At the DFT-r2SCAN level, indium vanadate in #63 (at 600 K) shows a κL,a of 6.9 W/mK, a lattice thermal conductivity along [010] of 4.3 W/mK and a κph ∥ c of 5.3 W/mK.
At the DFT-r2SCAN level, ScGaAl2S6 in #15 (at 300 K) shows a κ_lat of 1.3 W/mK, a lattice thermal conductivity without isotope scattering of 1.3 W/mK, a lattice thermal conductivity at a grain size of 100 nm of 1.1 W/mK, a lattice thermal diffusivity of 0.71 mm²/s, a CV per unit volume of 1.78 MJ/(m³ K) and a heat-capacity-weighted anharmonic linewidth-to-frequency ratio in percent of 6.3.
According to DFT-r2SCAN, BaSrSi in #62 (at 600 K) has a κ_lat of 0.63 W/mK, a lattice thermal conductivity without isotope scattering of 0.63 W/mK, a lattice thermal conductivity at a grain size of 100 nm of 0.56 W/mK, a lattice thermal diffusivity of 0.55 mm²/s, a CV per unit volume of 1.14 MJ/(m³ K) and a heat-capacity-weighted anharmonic linewidth-to-frequency ratio in percent of 5.1.
At the DFT-r2SCAN level, AgMg2AlS4 in #121 (at 600 K) shows a κ_lat of 1.7 W/mK, a lattice thermal conductivity without isotope scattering of 1.7 W/mK, a lattice thermal conductivity at a grain size of 100 nm of 1.3 W/mK, a lattice thermal diffusivity of 0.91 mm²/s, a CV per unit volume of 1.82 MJ/(m³ K) and a heat-capacity-weighted anharmonic linewidth-to-frequency ratio in percent of 5.3.
According to DFT-r2SCAN, sulvanite Cu3VS4 in P-43m (at 600 K) has a κ_lat of 3.8 W/mK, a lattice thermal conductivity without isotope scattering of 3.8 W/mK, a lattice thermal conductivity at a grain size of 100 nm of 2.1 W/mK, a lattice thermal diffusivity of 1.8 mm²/s, a CV per unit volume of 2.06 MJ/(m³ K) and a heat-capacity-weighted anharmonic linewidth-to-frequency ratio in percent of 4.1.
At the r2SCAN+rVV10 level, CuIn2AsTe2 in #119 (at 600 K) shows a κL,a of 4.2 W/mK, a lattice thermal conductivity along [010] of 4.2 W/mK and a κph ∥ c of 2.9 W/mK.
According to r2SCAN+rVV10, Ba5TeSe4 in Immm (at 300 K) has a κ_lat of 4.9 W/mK, a lattice thermal conductivity without isotope scattering of 4.9 W/mK, a lattice thermal conductivity at a grain size of 100 nm of 3.2 W/mK, a lattice thermal diffusivity of 4.5 mm²/s, a CV per unit volume of 1.08 MJ/(m³ K) and a heat-capacity-weighted anharmonic linewidth-to-frequency ratio in percent of 1.1.
According to r2SCAN+rVV10, ordered Ga0.2Al0.8Sb in #44 (at 600 K) has a κ_lat of 16 W/mK, a lattice thermal conductivity without isotope scattering of 16 W/mK, a lattice thermal conductivity at a grain size of 100 nm of 5.7 W/mK, a lattice thermal diffusivity of 11 mm²/s, a CV per unit volume of 1.40 MJ/(m³ K) and a heat-capacity-weighted anharmonic linewidth-to-frequency ratio in percent of 0.99.
According to DFT-r2SCAN, Mg2ZnMoN4 in #121 (at 600 K) has a κ_lat of 12 W/mK, a lattice thermal conductivity without isotope scattering of 13 W/mK, a lattice thermal conductivity at a grain size of 100 nm of 7.4 W/mK, a lattice thermal diffusivity of 4.1 mm²/s, a CV per unit volume of 3.00 MJ/(m³ K) and a heat-capacity-weighted anharmonic linewidth-to-frequency ratio in percent of 2.8.
At the DFT-r2SCAN level, M'-ytterbium tantalate (at 600 K) shows a κL,a of 3.7 W/mK, a lattice thermal conductivity along [010] of 2.4 W/mK and a κph ∥ c of 3.7 W/mK.
According to DFT-r2SCAN, RbYbO2 in #166 (at 300 K) has a κL,a of 12 W/mK, a lattice thermal conductivity along [010] of 12 W/mK and a κph ∥ c of 5.2 W/mK.
At the DFT-r2SCAN level, Hf2TiNi2Rh2As4 in #6 (at 300 K) (remark: metallic, and in good metals electrons carry most of the heat; the lattice part leaves out scattering by electrons, so may be too high) shows a κL,a of 3.3 W/mK, a lattice thermal conductivity along [010] of 4.4 W/mK and a κph ∥ c of 4.1 W/mK.
According to r2SCAN+U, Ca2Co3O8 in #2 (at 600 K) has a κL,a of 9.2 W/mK, a lattice thermal conductivity along [010] of 8.8 W/mK and a κph ∥ c of 6.7 W/mK.
At the DFT-r2SCAN level, silver lanthanum molybdate in #82 (at 300 K) shows a κL,a of 1.8 W/mK, a lattice thermal conductivity along [010] of 1.8 W/mK and a κph ∥ c of 1.5 W/mK.
At the DFT-r2SCAN level, NaCl-type sodium hydride (at 300 K) shows a κ_lat of 14 W/mK, a lattice thermal conductivity without isotope scattering of 14 W/mK, a lattice thermal conductivity at a grain size of 100 nm of 10 W/mK, a lattice thermal diffusivity of 7.1 mm²/s, a CV per unit volume of 2.02 MJ/(m³ K) and a heat-capacity-weighted anharmonic linewidth-to-frequency ratio in percent of 4.0.
According to DFT-r2SCAN, Na2ZnGe2S6 in #9 (at 300 K) has a κL,a of 0.59 W/mK, a lattice thermal conductivity along [010] of 0.76 W/mK and a κph ∥ c of 0.68 W/mK.
At the r2SCAN+U level, Sr3CaMnO6 in #167 (at 300 K) shows a κL,a of 5.7 W/mK, a lattice thermal conductivity along [010] of 5.7 W/mK and a κph ∥ c of 8.6 W/mK.
At the r2SCAN+rVV10 level, Sr3SeS2 in P-3m1 (at 600 K) shows a κ_lat of 3.7 W/mK, a lattice thermal conductivity without isotope scattering of 3.7 W/mK, a lattice thermal conductivity at a grain size of 100 nm of 2.8 W/mK, a lattice thermal diffusivity of 2.5 mm²/s, a CV per unit volume of 1.45 MJ/(m³ K) and a heat-capacity-weighted anharmonic linewidth-to-frequency ratio in percent of 2.4.
According to r2SCAN+rVV10, chalcopyrite silver indium diselenide in #122 (at 300 K) has a κL,a of 0.54 W/mK, a lattice thermal conductivity along [010] of 0.54 W/mK and a κph ∥ c of 0.52 W/mK. Experiment gives it a thermal conductivity of 3 W/(m K) (298 K) and a thermal conductivity of 0.99 W/(m K) (polycrystal, 300 K).
At the r2SCAN+U level, Bi2CoSnO6 in P21/c (at 300 K) shows a κL,a of 1.3 W/mK, a lattice thermal conductivity along [010] of 1.2 W/mK and a κph ∥ c of 1.5 W/mK.
At the DFT-r2SCAN level, Ag2CdSiTeS3 in Cm (at 300 K) shows a κL,a of 0.64 W/mK, a lattice thermal conductivity along [010] of 0.61 W/mK and a κph ∥ c of 0.58 W/mK.
According to r2SCAN+U, CoTeO3 in Pnma (at 300 K) has a κ_lat of 3.4 W/mK, a lattice thermal conductivity without isotope scattering of 3.4 W/mK, a lattice thermal conductivity at a grain size of 100 nm of 2.7 W/mK, a lattice thermal diffusivity of 1.2 mm²/s, a CV per unit volume of 2.74 MJ/(m³ K) and a heat-capacity-weighted anharmonic linewidth-to-frequency ratio in percent of 2.9.
According to r2SCAN+rVV10, SbS2 in C2/m (at 300 K) has a lattice thermal conductivity along [010] of 3.4 W/mK.
According to DFT-r2SCAN, BiAlCrO6 in #102 (at 300 K) has a κL,a of 9.3 W/mK, a lattice thermal conductivity along [010] of 9.3 W/mK and a κph ∥ c of 9.5 W/mK.